Calculations on the (100) surface of Rb2AsOF5 (I4mm) (5.9 Å film) with r²SCAN+D3(BJ) yield an electron affinity (EA) of 2.06 eV.
With r2SCAN, we obtain for Y3MoC3 (Cmcm) a unit-cell parameter a of 8.824 Å, a b of 10.57 Å and a c lattice constant of 5.156 Å.
With LC-ωPBE, we obtain for Ag<sub>2</sub>CdGeS<sub>4</sub> (Pmn2<sub>1</sub>, no. 31) a computed widest band gap in the vicinity of the Fermi level of 6.877 eV and a computed E<sub>gap</sub> (HOMO-LUMO) of 6.877 eV. Measurements on Ag2CdGeS4 (Pna21) find an optical gap of 2.32 eV (at an unstated temperature, by diffuse reflectance spectroscopy).
With PBE0@PBE, we obtain for the (100) surface of HfO2 (P42/nmc) (7.1 Å film) an electron affinity (EA) of 1.22 eV. Experiment gives HfO2 (phase not stated) an electron affinity of 2.7 eV.
Calculations on CoNiCu3Al5 (P4mm) with PBEsol (remark: without LO-TO splitting) yield a highest optical phonon frequency at Γ of 381 cm-1.
Calculations on a Bi<sub>Te</sub> center (next to 3 Cd and 1 Mg) in Mg<sub>2</sub>Cd<sub>2</sub>STe<sub>3</sub> (P1, no. 1) (site fraction 1/12) with rVV10 (remark: doubtful) yield a total spin magnetic moment of the cell of 0.499 μB and a maximum atom-resolved spin moment of 0.118 μB.
Calculations on a neutral V<sub>Cl</sub> center in Na<sub>2</sub>H<sub>4</sub>AlO<sub>4</sub>Cl (P4/nmm, no. 129) (48 atoms per supercell, pure elements as reference) with PET-OMat-S (machine-learned potential) yield a formation enthalpy of 3.06 eV.
With HSE06, we obtain for a neutral Fe<sub>i</sub> center in rock-salt indium monoarsenide (Fm-3m, no. 225) (In-rich environment, 32 atoms per supercell) (remark: doubtful: it includes the strain energy of another functional's geometry) a formation enthalpy of -0.78 eV.
With vdW-DF-cx, we obtain for a neutral Te<sub>i</sub> center in 2H-niobium(IV) telluride (Te-rich environment, 24 atoms per supercell) (remark: doubtful: it includes the strain energy of another functional's geometry) a formation enthalpy of 1.74 eV.
With PBEsol, we obtain for a neutral Ba vacancy in BaAu2O2 (I41/amd) (30-atom cell, from the pure elements) a formation enthalpy of 5.77 eV.
Calculations on a Mg<sub>Mn</sub> center in Cu3Au-type MnNi<sub>3</sub> (dopant: Mg, 11.1%) with r2SCAN yield a DOS near E<sub>F</sub> (about ±0.4 eV) of 0.654 states/eV per atom, a spin polarization ratio near the Fermi energy of -31.61 %, a total spin magnetic moment of the cell of 45.39 μB and a maximum atom-resolved spin moment of 3.611 μB.
Calculations on a 2D slab of ordered MoS<sub>0.5</sub>Te<sub>1.5</sub> (C2/m, no. 12) (1L) with PET-OMAD-S (machine-learned potential) (remark: doubtful: it includes the strain energy of another functional's geometry) yield an enthalpy of formation of -0.39 eV/atom.
With PBEsol, we obtain for wurtzite indium monoantimonide a volume per atom of 34.7 Å^3/atom. As measured, InSb (F-43m) has a volume of 33.98 Å³/atom (diffraction).
With WC, we obtain for a Si<sub>As</sub> center (site 2 of 2) in a sheet of As<sub>2</sub>O<sub>3</sub> (arsenious oxide) (site fraction 1/8) (remark: doubtful: it includes the strain energy of another functional's geometry) a substitution energy E<sub>sub</sub> of -1.45 eV.
Calculations on a neutral V<sub>Ir</sub> center (next to 5 Ir and 7 Rh) in Ir<sub>2</sub>Rh<sub>3</sub> (P-1, no. 2) (cell size N<sub>atoms</sub> = 30) with BEEF-vdW yield a DOS near E<sub>F</sub> (about ±0.4 eV) of 1.228 states/eV per atom.
With OFR2, we obtain for a neutral V<sub>In</sub> center (12-fold site) in Ag<sub>4</sub>CuIn (Cm, no. 8) (36 atoms per supercell, pure elements as reference) (remark: doubtful: it includes the strain energy of another functional's geometry) a formation enthalpy of 0.72 eV.
Calculations on a (11-20)-oriented slab of ordered YAs<sub>0.5</sub>Sb<sub>0.5</sub> (with a thickness of about 8 Å, orientation given in the ordered crystal's own axes) with HSE06 (remark: doubtful) yield a computed minimum direct band gap of 0.706 eV.
Calculations on HfZr<sub>7</sub>Fe<sub>2</sub>Ni<sub>2</sub>As<sub>4</sub> (Cm, no. 8) with r²SCAN+rVV10 yield a computed E<sub>g</sub> of 0.00 eV.
Calculations on a Cl<sub>F</sub> center in AgTeF<sub>6</sub> (P-31c, no. 163) (site fraction 1/24) with SOGGA yield a DOS near E<sub>F</sub> (about ±0.4 eV) of 0.202 states/eV per atom.
Calculations on a neutral Ti interstitial in ZrTiGe4O12 (C2) (36-atom cell) with r²SCAN0 yield a computed widest band gap in the vicinity of the Fermi level of 4.128 eV, a computed E<sub>gap</sub> (HOMO-LUMO) of 4.128 eV, a total spin magnetic moment of the cell of 0.000 μB and a maximum atom-resolved spin moment of 0.738 μB.
With PBEsol, we obtain for the (110) face of MnP-type iridium monosilicide (film thickness 8.4 Å) a DOS near E<sub>F</sub> (about ±0.2 eV) of 0.457 states/eV per atom.
With PBEsol, we obtain for the (10-10) face of Rb<sub>2</sub>LiTiCl<sub>6</sub> (P-3m1, no. 164) (film thickness 6.0 Å) a vacuum work function of 3.32 eV.
Calculations on MgYGe (I4/mmm, no. 139) with HSE06 yield a DOS near E<sub>F</sub> (about ±0.2 eV) of 0.279 states/eV per atom.
Calculations on a (111) film of DyAl3 (about 7 Å thick, with La for the outermost Dy) with HSE06 yield a DOS near E<sub>F</sub> (about ±0.2 eV) of 0.478 states/eV per atom and a maximum atom-resolved spin moment of 4.998 μB.
Calculations on a neutral V<sub>Cd</sub> center (site 3 of 3) in MgCd<sub>3</sub>Zn<sub>2</sub>O<sub>6</sub> (Pm, no. 6) (24 atoms per supercell, pure elements as reference) with vdW-DF2 (remark: doubtful: it includes the strain energy of another functional's geometry) yield a formation enthalpy of 4.57 eV.
Calculations on Pt<sub>9</sub>CuIn<sub>2</sub> (P4/mmm, no. 123) with TM yield a DOS near E<sub>F</sub> (about ±0.4 eV) of 0.806 states/eV per atom.
With HSE06, we obtain for the (001) face of YNiO<sub>3</sub> (yttrium nickelate) (Pnma, no. 62) (film thickness 5.1 Å) a computed E<sub>g</sub> of 1.57 eV.
With r2SCAN, we obtain for a Sb<sub>Te</sub> center in AgBiTe<sub>2</sub> (silver bismuth ditelluride) (R-3m, no. 166) (site fraction 1/14) a substitution energy E<sub>sub</sub> of 0.82 eV.
Calculations on the (110) surface of Hf2MoRu (P4/mmm) (11.4 Å film) with HSEsol (remark: doubtful: it includes the strain energy of another functional's geometry) yield a γ<sub>surf</sub> of 2.72 J/m2.
Calculations on a (10-10)-oriented slab of LaRuZn (thickness: approx. 12 Å, indexing: ordered cell, substitution: Y for outermost La) with PBEsol yield a DOS near E<sub>F</sub> (about ±0.2 eV) of 0.681 states/eV per atom.
Calculations on a neutral V<sub>B</sub> center in Mg<sub>3</sub>BN<sub>3</sub> (magnesium boronitride) (P4/mmm, no. 123) (56 atoms per supercell, pure elements as reference) with HSE06 (remark: doubtful: it includes the strain energy of another functional's geometry) yield a formation enthalpy of 6.22 eV.
With AM05, we obtain for the (100) face of MnAg<sub>3</sub>Se<sub>4</sub> (I-42m, no. 121) (film thickness 8.8 Å) (remark: doubtful: it includes the strain energy of another functional's geometry) a γ<sub>surf</sub> of 0.14 J/m2.